{"formula": "Ba1 O6 Pt3", "sg": "Cmmm", "xc": "DFT (PBEsol)", "heat of formation [eV atom⁻¹]": -1.0}
{"formula": "HfZr2TiO8", "sg": "Cmm2", "case": "-4.5% biaxial strain in the (001) plane", "xc": "GW (G0W0 from PBEsol)", "calculated lowest direct bandgap [eV]": 4.584}
{"formula": "alpha-GaPO4", "sg": "P3121", "xc": "DFT (PBEsol)", "lowest optical phonon frequency at Γ (imaginary shown as negative) [1/cm]": 49.15, "average electronic part of the relative permittivity": 2.730, "long-wavelength index of refraction (isotropic average)": 1.652, "birefringence Δn (ne − no)": 0.020, "measured": "electronic permittivity 2.57 (optical), refractive index 1.603 (quartz type, at 589 nm)"}
{"formula": "Ca2 Nb1 O6 Sc1", "sg": "P4/mmm", "xc": "B3LYP", "calculated VBM–CBM gap [eV]": 3.0}